At the DFT-PBEsol level, BaPtBi (space group P213) (wavelength: 633, thickness: 10) shows an average 700–1350 nm optical absorption per particle volume for a small spherical nanoparticle in water of 6.6 μm² per μm³ and a mean interband contribution to Im ε between 800 and 2500 nm of 22.4.
According to DFT-r2SCAN, monoclinic lanthanum pyrosilicate (La₂Si₂O₇) (space group C2/m) has a density ρ of 4.58 g/cm^3, an energy relative to the most stable decomposition products of 62 meV per atom and a cohesive energy of 6.80 eV/atom. In experiments on La2Si2O7 (type G (pseudo-orthorhombic, P21/n), P21/c), the density is 4.61 g/cm³ (powder, 293 K, pycnometer).
At the r²SCAN+rVV10 level, rhombohedral KHoS₂ (space group R-3m) shows an atomic volume of 25.1 Å³ per atom. Experiment gives it a volume of 25.39 Å³/atom (303 K, diffraction).
According to DFT-r2SCAN, HfTiO4 (space group Pnc2) has a density ρ of 7.14 g/cm^3, an energy relative to the most stable decomposition products of 29 meV per atom and a cohesive energy of 7.28 eV/atom. When HfTiO4 (Pbcn) is measured, the density is 7.21 g/cm³.
At the DFT-r2SCAN level, tetragonal Ti₂W₄Tc (space group I4/mmm) shows an electron-phonon resistivity at 300 K of 9.9 μΩ-cm.
According to PBE, from the Fermi surface, trigonal NaNb₂PTe₂ (space group P-3m1) has an average Drude plasma frequency of 1.66 eV.
At the strained cells' stresses (r²SCAN+rVV10) level, hexagonal TaHS₂ (space group P6₃/mmc) (temperature: 300, bands: hse06, carriers: holes, doping: 19) shows a longitudinal elastic modulus (AMSET input) of 110 GPa.
At the DFT-r2SCAN level, chalcopyrite CuBS₂ shows a density ρ of 4.09 g/cm^3, an energy relative to the most stable decomposition products of -16 meV per atom and a cohesive energy of 4.44 eV/atom.
According to r²SCAN+rVV10, AlPO4 (space group C2/c) has an atomic volume of 12.3 Å³ per atom. Experiment gives AlPO4 (P3121) a volume of 12.86 Å³/atom (diffraction).
At the a calculation of effective masses (r²SCAN on HSE06's structure, without spin-orbit coupling) level, α-TeO2 (space group P41212) shows a mean hole effective mass mh* of 2.82 m₀, a m*_DOS,e of 2.64 m₀, an electron effective mass in the lightest direction of 0.99 m₀, an electron effective mass in the heaviest direction of 1.27 m₀, an energy of the next band above the CBM at the same k-point, relative to the CBM of 1.14 eV and a hole density-of-states effective mass of 7.10 m₀.
At the DFT-r2SCAN level, tetragonal CuGe₂P₂ (space group I4₁/amd) shows an atomic volume of 19.4 Å³ per atom.
According to DFT-r2SCAN, Sr2N (space group R-3m) has a 300 K resistivity of 8-nm-wide square nanowires calculated with the r²SCAN functional of 28.3 μΩ-cm.